Simulation summary

We ran LDA on HfRuIrAl (space group F-43m, no. 216) and found that its longitudinal wave velocity of the polycrystalline aggregate is 5.412 km/s, its speed of sound (shear waves, polycrystal) is 2.980 km/s and its Debye temperature Θ_D from the average sound velocity is 403.3 K. When TaNb5 (space group Cmmm, no. 65) is calculated with GGA-PBEsol, the longitudinal wave velocity of the polycrystalline aggregate is 4.840 km/s, the speed of sound (shear waves, polycrystal) is 1.943 km/s and the Debye temperature Θ_D from the average sound velocity is 252.2 K. When Sc2Ni2Si (space group Immm, no. 71) is calculated with GGA-PBEsol, the longitudinal wave velocity of the polycrystalline aggregate is 6.129 km/s, the speed of sound (shear waves, polycrystal) is 3.025 km/s and the Debye temperature Θ_D from the average sound velocity is 410.0 K. When KNaO6At2 (space group R3) is calculated with GGA-PBEsol, the longitudinal wave velocity of the polycrystalline aggregate is 3.733 km/s, the speed of sound (shear waves, polycrystal) is 2.103 km/s and the Debye temperature Θ_D from the average sound velocity is 278.7 K. In experiments on SnSe (Pnma), the transverse speed of sound is 1250 m/s (ultrasonic pulse echo). In experiments on SnSe (orthorhombic distorted rock salt, Pnma), the Debye temperature is 188 K (300 K). In experiments on SnSe (α, Pnma), the longitudinal speed of sound is 2717 m/s. When rock-salt stannous selenide is calculated with GGA-PBEsol, the longitudinal wave velocity of the polycrystalline aggregate is 3.996 km/s, the speed of sound (shear waves, polycrystal) is 2.225 km/s and the Debye temperature Θ_D from the average sound velocity is 248.7 K. We ran rigid-ion Morse (force field) on SrZn3O4 (space group Pm-3m, no. 221) and found that its longitudinal wave velocity of the polycrystalline aggregate is 5.821 km/s, its speed of sound (shear waves, polycrystal) is 3.358 km/s and its Debye temperature Θ_D from the average sound velocity is 488.5 K. We ran PET-OMat-S (machine-learned potential) on MnCo2In (space group Fm-3m, no. 225) and found that its longitudinal wave velocity of the polycrystalline aggregate is 4.993 km/s, its speed of sound (shear waves, polycrystal) is 2.613 km/s and its Debye temperature Θ_D from the average sound velocity is 367.3 K. We ran HSE on Zr8ZnCdGa2 (space group P422, no. 89) and found that its longitudinal wave velocity of the polycrystalline aggregate is 4.893 km/s, its speed of sound (shear waves, polycrystal) is 2.579 km/s and its Debye temperature Θ_D from the average sound velocity is 311.9 K. When W3Ti (space group Pm-3n) is calculated with PET-OMAD-S (machine-learned potential), the longitudinal wave velocity of the polycrystalline aggregate is 5.150 km/s, the speed of sound (shear waves, polycrystal) is 2.815 km/s and the Debye temperature Θ_D from the average sound velocity is 372.1 K. When La2CuOsSi6 (space group Amm2, no. 38) is calculated with GGA-PBEsol, the longitudinal wave velocity of the polycrystalline aggregate is 5.445 km/s, the speed of sound (shear waves, polycrystal) is 3.015 km/s and the Debye temperature Θ_D from the average sound velocity is 384.7 K. We ran GGA-PBEsol on Sc6Os3RuAu2 (space group I4mm, no. 107) and found that its longitudinal wave velocity of the polycrystalline aggregate is 4.742 km/s, its speed of sound (shear waves, polycrystal) is 2.527 km/s and its Debye temperature Θ_D from the average sound velocity is 327.9 K. We ran GGA-PBEsol on SrMgPdSnGe (space group C2221) and found that its longitudinal wave velocity of the polycrystalline aggregate is 4.092 km/s, its speed of sound (shear waves, polycrystal) is 2.144 km/s and its Debye temperature Θ_D from the average sound velocity is 253.1 K. When Si3C (space group P31m, no. 157) is calculated with PET-OMAD-S (machine-learned potential), the longitudinal wave velocity of the polycrystalline aggregate is 9.436 km/s, the speed of sound (shear waves, polycrystal) is 5.499 km/s and the Debye temperature Θ_D from the average sound velocity is 742.8 K. When Sr4NiPtZn2N2 (space group I4/mmm, no. 139) is calculated with GGA-PBEsol, the longitudinal wave velocity of the polycrystalline aggregate is 4.258 km/s, the speed of sound (shear waves, polycrystal) is 2.329 km/s and the Debye temperature Θ_D from the average sound velocity is 279.6 K. Experiment gives BaSi2 (Pnma) a longitudinal speed of sound of 4.1 km/s (measured sound velocity) and a Debye temperature of 260 K. When barium silicide (space group P6/mmm, no. 191) is calculated with GGA-PBEsol, the longitudinal wave velocity of the polycrystalline aggregate is 4.702 km/s, the speed of sound (shear waves, polycrystal) is 2.639 km/s and the Debye temperature Θ_D from the average sound velocity is 302.4 K. We ran GGA-PBEsol on MgCd4Se3S2 (space group C2, no. 5) and found that its longitudinal wave velocity of the polycrystalline aggregate is 3.936 km/s, its speed of sound (shear waves, polycrystal) is 1.814 km/s and its Debye temperature Θ_D from the average sound velocity is 204.8 K. When NiCu7 (space group Fm-3m, no. 225) is calculated with PET-OMat-S (machine-learned potential), the longitudinal wave velocity of the polycrystalline aggregate is 5.017 km/s, the speed of sound (shear waves, polycrystal) is 2.487 km/s and the Debye temperature Θ_D from the average sound velocity is 366.9 K. When InAl3As4 (space group Pm) is calculated with GGA-PBEsol, the longitudinal wave velocity of the polycrystalline aggregate is 5.165 km/s, the speed of sound (shear waves, polycrystal) is 2.846 km/s and the Debye temperature Θ_D from the average sound velocity is 326.8 K. We ran GGA-PBEsol on Ba2ZnSeO6 (space group Fm-3m, no. 225) and found that its longitudinal wave velocity of the polycrystalline aggregate is 5.604 km/s, its speed of sound (shear waves, polycrystal) is 2.972 km/s and its Debye temperature Θ_D from the average sound velocity is 425.7 K. When HfZn3 (space group Pm-3m) is calculated with PET-OMAD-S (machine-learned potential), the longitudinal wave velocity of the polycrystalline aggregate is 3.826 km/s, the speed of sound (shear waves, polycrystal) is 2.280 km/s and the Debye temperature Θ_D from the average sound velocity is 299.2 K. When Ca2CdH6 (space group Fm-3m) is calculated with PET-OMAD-S (machine-learned potential), the longitudinal wave velocity of the polycrystalline aggregate is 4.869 km/s, the speed of sound (shear waves, polycrystal) is 2.686 km/s and the Debye temperature Θ_D from the average sound velocity is 403.9 K. When HfGe (space group Fm-3m, no. 225) is calculated with PET-OMAD-S (machine-learned potential), the longitudinal wave velocity of the polycrystalline aggregate is 4.327 km/s, the speed of sound (shear waves, polycrystal) is 2.371 km/s and the Debye temperature Θ_D from the average sound velocity is 293.4 K. In the lab, Si (Fd-3m) at ambient pressure shows a longitudinal speed of sound of 9.04 km/s and a transverse speed of sound of 5.34 km/s. In the lab, Si (Ia-3) at ambient pressure shows a Debye temperature of 517 K (polycrystal, calorimetric, low-temperature heat capacity). When elemental silicon-III (under an applied pressure of 2 GPa) is calculated with GGA-PBEsol, the longitudinal wave velocity of the polycrystalline aggregate is 8.303 km/s, the speed of sound (shear waves, polycrystal) is 4.850 km/s and the Debye temperature Θ_D from the average sound velocity is 616.3 K. We ran GGA-PBEsol on AlGa3N4 (space group P-43m, no. 215) and found that its longitudinal wave velocity of the polycrystalline aggregate is 7.865 km/s, its speed of sound (shear waves, polycrystal) is 4.472 km/s and its Debye temperature Θ_D from the average sound velocity is 662.7 K.